Crystal, Symmetry, System, Theory, Remark, Result, expt.
rock-salt AgCl, Fm-3m, started as rocksalt, rSCAN, -, calculated band gap 1.39 eV, band gap 3.27 eV (indirect)
Nb2Ti2CN, "Pm, No. 6", -, MACE-MPA-0 (machine-learned potential), -, bulk modulus 216 GPa, -
BaSrZrHfO6, "Pmmm, No. 47", at 10 GPa, GGA-PBEsol, -, volume 13.5 Å³/atom, -
W4Te3S5, -, "sheet, +1.5% biaxial strain in its plane", GGA-PBE, doubtful, work function 5.15 eV, -
SiAl6, "C2/m, No. 12", -, GGA-PBEsol, -, mean distance from the Si site to its 12 nearest neighbours 2.797 Å, -
Na3TaNb2O9, "P-3m1, No. 164", at 5 GPa, GGA-PBE, -, calculated band gap 1.87 eV, -
PtPd2NiSi4, Pm, -1% uniaxial strain along [100], MACE-MPA-0 (machine-learned potential), -, "energy relative to the unstrained cell 0.826 meV/atom; uniaxial stress, positive in tension -1.882 GPa", -
TaVSe5, "C2/m, No. 12", -, PET-MAD-S 1.6 (machine-learned potential), -, lowest optical phonon at the zone centre (negative if imaginary) -37.48 cm⁻¹, -
Sb2O2BrI, "P4mm, No. 99", -, MACE-MPA-0+D3(BJ) (machine-learned potential), -, volume 21.5 Å³/atom, -
ScCrGa2, "Pmmm, No. 47", on the lattice of ScNbGa2, SCAN, -, net moment 0.82 μB/atom, -
ordered Ge1.5Si1.5N4, "Cc, No. 9", "+3% biaxial strain in the (001) plane, other dimensions held", GGA-PBEsol, -, mean electron mass 0.34 m_e, -
YAl2InN4, P2/m, -, PET-MAD-S 1.6 (machine-learned potential), -, bulk modulus 207 GPa, -
BaZrP2O8, "P-3m1, No. 164", -, GGA-PBEsol, -, bulk modulus 70 GPa, -
HfNbO4, R-3m, -, GGA-PBEsol, doubtful: it includes the strain energy of another functional's geometry, energy of formation -2.97 eV/atom, -
AgCu2Au, P3m1, -, GGA-PBE, -, density of states within about 0.2 eV of the Fermi level 0.297 states/eV per atom; mean Fermi velocity 10.79 10⁵ m/s, -
InGaAlSb3, "P3m1, No. 156", -, AM05, -, volume 31.3 Å³/atom, -
Sn3STe2, "P-3m1, No. 164", on the lattice of Pb3STe2, GGA-PBE, doubtful: the gap is so narrow that the bands may be crossed or inverted, calculated band gap 0.04 eV, -
TaNbCo3Ga, "P-6m2, No. 187", -1.6% uniaxial strain along [0001], GGA-PBE, -, "density of states within about 0.4 eV of the Fermi level 1.252 states/eV per atom; energy relative to the unstrained cell 3.039 meV/atom; uniaxial stress, positive in tension -4.546 GPa", -
Zn2CdGa2GeO8, Cm, "-1.5% uniaxial strain along [010], other dimensions held", WC, -, calculated smallest direct gap 0.665 eV, -
Cr2Zn9Si3, P-3m1, -, GGA-PBE, -, largest spin moment on one atom 0.000 μB, -
Ti4CN3, "Pmmm, No. 47", -3% biaxial strain in the (010) plane, DFT-LDA, -, lattice constant a 2.882 Å; lattice constant b 4.249 Å; lattice constant c 5.769 Å; density 5.770 g/cm³; mean distance to the nearest neighbour 2.037 Å; shortest distance from C to its first shell of neighbours 2.037 Å, -
ZnAuInO4, R3m, -, PBE+D3, -, density of states within about 0.2 eV of the Fermi level 0.236 states/eV per atom, -
TaNb3C2N2, "C2/m, No. 12", -, AM05, -, density of states within about 0.2 eV of the Fermi level 0.337 states/eV per atom, -
BiAl3O6, "R3, No. 146", -, DFT-LDA, without LO-TO splitting, top optical phonon 748 cm-1, -
CuSn2ZnO4, "P4mm, No. 99", -, rev-vdW-DF2, -, lattice constant a 3.861 Å; lattice constant c 8.932 Å; density 5.367 g/cm³; mean distance to the nearest neighbour 2.049 Å, -
VPtSi, "F-43m, No. 216", on the lattice of VCoSi, GGA-PBEsol, -, lowest optical phonon at the zone centre (negative if imaginary) 370.5 cm⁻¹, -
ScCu2AlO4, "P2/m, No. 10", -, GGA-PBE, -, mean electron mass 0.74 m_e, -
ordered VSn0.5Ge0.5, "Pmmm, No. 47", -, GGA-PBEsol, -, lattice constant a 3.421 Å; lattice constant b 3.994 Å; lattice constant c 4.603 Å; density 7.743 g/cm³; mean distance to the nearest neighbour 2.629 Å; shortest distance from V to its first shell of neighbours 2.629 Å, -
MnBiTe3, "C2/m, No. 12", -, DFT-LDA, -, largest spin moment on one atom 3.415 μB, -
Cu, I4/mmm, -, PBE+D3(BJ), doubtful, mean Fermi velocity 10.90 10⁵ m/s, -
antimony(III) telluride, -, "ultrathin sheet, -1.5% biaxial strain in its plane", r2SCAN meta-GGA, -, ionization energy 4.82 eV, -
β-TaNO, "P21/c, No. 14", +0.8% biaxial strain in the (010) plane, DFT-LDA, -, volume 10.5 Å³/atom, unstrained TaNO (P21/c): volume 10.76 Å³/atom (diffraction)